Within DFT (LDA), the (11-20) surface of R8 Ge in R-3 (12.5 Å film, hydrogen-capped) is found to have a theoretical band gap of 0.25 eV.

a (110)-oriented MoGeSi surface in I4mm (6.9 Å thin film) was studied in vdW-DF-C09, where its theoretical band gap equals 0.00 eV.

Within PBE+D3(BJ), K₂SeBr₃Cl₃ in R3̄m is found to have a theoretical band gap of 1.88 eV.

Within HSEsol, Lu₂Si₂O₇ in C2/m is found to have a theoretical band gap of 6.42 eV. Experimentally, Lu2Si2O7 (C2/m) has an optical gap of 7.15 eV (10 K, exciton peak in synchrotron VUV luminescence excitation).